First-principles data

Q: What does band alignment (HSE06, as a correction to r2SCAN+rVV10) give for the (10-10) surface of AgRhO2 in P63/mmc (against: TiO2)?
A: The CBO with respect to rutile TiO2 (HSE06, lowest-energy surface) is 1.14 eV, the energy barrier for hole transfer from rutile-phase TiO2 calculated with HSE06 is -2.38 eV and the min(CBO, VBO) with respect to rutile TiO2 (HSE06) is -2.38 eV.

Q: What does GW (G0W0 from r2SCAN) give for cubic perovskite rubidium magnesium trichloride (start: r²SCAN)?
A: The computed bandgap is 7.9 eV.

Q: What does PBEsol give for Si defect model 533791 (atoms added: 2 Al and 1 P, atoms removed: 4 Si, net charge: −2)?
A: The energy relative to the starting structure is -0.44 eV.

Task: estimate the r2SCAN with spin-orbit coupling, ΔSCF scaled to measurement result for Cl6Cs2LiSc in R-3m, No. 166.
Answer: position of the A absorption band of Bi³⁺ 3.74 eV

Task: estimate the DFT (r2SCAN) result for W4MoC5 in Amm2.
Answer: V/N 10 Å³ per atom

Task: estimate the DFT-PBE result for In8Pt3 in Cmmm, No. 65.
Answer: heat of formation -0.4 eV/atom

Task: estimate the DFT (r2SCAN) result for the (210) surface of AuBaIn in Pnma, No. 62.
Answer: surface formation energy 0.6 J/m²

Q: What does r2SCAN+rVV10 give for hexagonal tungsten monocarbide in P-6m2, No. 187?
A: The V/N is 10 Å³ per atom.
Experiment gives WC (P-6m2) a volume of 10.38 Å³/atom (300 K, diffraction).